tetragonal AgSr2CBr in P4/mmm, #123 / DFT-PBEsol / density of states within about 0.2 eV of the Fermi level: 0.304 states/eV per atom
tetragonal ordered Ba0.5Sr0.5TaO3 in P4/mmm, #123 / DFT-PBEsol / volume: 13.3 Å³ per atom
cubic Au in Fm-3m, #225 / optB88-vdW / volume: 17.9 Å³ per atom [experimental value: volume 16.96 Å³/atom (diffraction)]
hexagonal In2Mn2N3Cl3 in P-6m2, #187 / DFT-PBE / density of states within about 0.2 eV of the Fermi level: 0.156 states/eV per atom / spin polarisation near the Fermi level: 66.90 % / largest spin moment on one atom: 3.528 μB